Computed values

Hf$_2$TiNi$_4$Si$_4$ (space group Immm), neutral silicon-on-nickel antisite defect, 33-site supercell by AM05 -> density of electronic states g(E) within roughly 0.4 eV on either side of the Fermi level 0.476 states/eV per atom
Hf$_6$RhSn$_2$ (space group P$\bar{6}$2m), substitutional scandium impurity at the hafnium site (13-fold site), substitution level 1/18 by HSE06 -> ΔE$_{sub}$ -0.22 eV
Fe$_{14}$CoPt (space group Pm$\bar{3}$m), neutral cobalt-on-iron antisite defect (site 1 of 3), 32-atom supercell, elemental reference states by r2SCAN -> energy of formation -0.46 eV
antifluorite Mg2Ge (space group Fm-3m), Au substituting for Mg, 1 in 16 by HSE06 -> theoretical widest band gap in the vicinity of the Fermi level 0.228 eV, theoretical occupied-unoccupied gap 0.000 eV; vs lab value: undoped Mg2Ge (CaF2 type, Fm-3m): band gap = 0.57 eV (indirect, optical)
Nb (space group P6$_3$/mmc) by EAM (force field) -> atomic volume 19.1 Å³ per atom; vs lab value: Nb (Im-3m): volume = 17.98 Å³/atom (diffraction)
Ge$_4$Si$_{11}$C (space group Cm), neutral missing silicon atom (site 7 of 11), 32-site supercell by r2SCAN -> density of electronic states g(E) within roughly 0.4 eV on either side of the Fermi level 0.146 states/eV per atom
theta-TaN (space group P-6m2), Ga substituting for Ta, 1 in 18 by HSE06 -> density of electronic states g(E) within roughly 0.4 eV on either side of the Fermi level 0.154 states/eV per atom
Zr2AuAl2 (space group P4/mbm), (100) surface, 13.1 Å film by r2SCAN -> density of electronic states g(E) within roughly 0.2 eV on either side of the Fermi level 0.476 states/eV per atom
YFe$_4$Ni$_8$ (space group C2/m), neutral oxygen interstitial defect, 26-atom supercell, elemental reference states by r²SCAN+rVV10 (remark: doubtful: it includes the strain energy of another functional's geometry) -> energy of formation -1.86 eV
ordered Hg$_{0.5}$Zn$_{0.5}$S(010) surface (space group Cm), 9.8 Å thin film by PBEsol -> conduction band minimum below the vacuum level 4.55 eV
ZrCoNi$_6$ (space group P4/mmm) by PBEsol+DMFT -> largest paramagnetic-state d-shell local moment at long times 1.528 Bohr magnetons, maximum instantaneous local moment of a d shell 1.831 Bohr magnetons
Pb$_2$CdSnTe$_4$ (space group P4mm), neutral tin-on-lead antisite defect (site 2 of 2), 32-site supercell by AM05 -> density of electronic states g(E) within roughly 0.4 eV on either side of the Fermi level 0.189 states/eV per atom